Simulation summary

Calculations on ZnSO4 [Pnma] (-1% biaxial strain in the (100) plane) with LDA yield a calculated electronic band gap of 3.60 eV.

Calculations on LiBaBi [P-6m2] with PBE+D3 yield a calculated electronic band gap of 0.42 eV.

Calculations on trigonal YScInN3 [No. 156] ([0001] axis strained uniaxially by -2%) with HSE06 yield a calculated electronic band gap of 2.25 eV.

With GW (G0W0@PBE), we obtain for SrHfO3 [R3m] (at 20 GPa) a calculated electronic band gap of 5.64 eV. As measured, SrHfO3 (cubic perovskite, Pm-3m) at ambient pressure has a band gap of 6.1 eV.

With PBE, we obtain for HfZrC2 [Imma] a calculated electronic band gap of 0.00 eV.

Calculations on BeCd4Zn3Te8 [Pm] (-2% biaxial strain in the (100) plane) with PBE0@PBE yield a calculated electronic band gap of 2.69 eV.

With GW (G0W0@PBE), we obtain for rhombohedral YInN2 [No. 166] a calculated electronic band gap of 2.33 eV.

With LDA, we obtain for monoclinic ZrSnSe4 [No. 12] ([001] axis strained uniaxially by +1%) a calculated electronic band gap of 0.00 eV.

Calculations on hexagonal RbLiS [No. 194] (lattice fixed to that of KLiS) with r²SCAN yield a calculated electronic band gap of 3.56 eV.

With PBE, we obtain for orthorhombic strontium tin oxide (SrSnO3) [No. 74] a calculated electronic band gap of 1.59 eV. In experiments on SrSnO3 (Pnma), the band gap is 3.9 eV (powder, 295 K, UV-Vis-NIR reflectance).

Calculations on γ-copper monobromide [No. 216] with HSE06 yield a calculated electronic band gap of 1.66 eV. Measurements on CuBr (F-43m) find a band gap of 3.08 eV (direct).

With PBE, we obtain for orthorhombic Cu2AuAg [No. 25] ((001)-plane biaxial strain: -1%) a calculated electronic band gap of 0.00 eV.

With vdW-DF-cx, we obtain for tetragonal TaVSe5 [No. 107] (at 2 gigapascals) a calculated electronic band gap of 0.00 eV.

Calculations on Heusler MnCo2Ga [Fm-3m] with revPBE yield a calculated electronic band gap of 0.00 eV. Experimentally, it has a band gap of 0 eV (a metal, no gap).

With GW (G0W0@LDA), we obtain for tetragonal ordered Zr0.5Hf0.5O2 [No. 123] (at 15 gigapascals) a calculated electronic band gap of 5.22 eV.

With HSE06@PBE, we obtain for t-zirconium oxide ([100] axis strained uniaxially by -1.6%) a calculated electronic band gap of 6.07 eV. Experiment gives unstrained ZrO2 (tetragonal, P42/nmc) a band gap of 5.8 eV.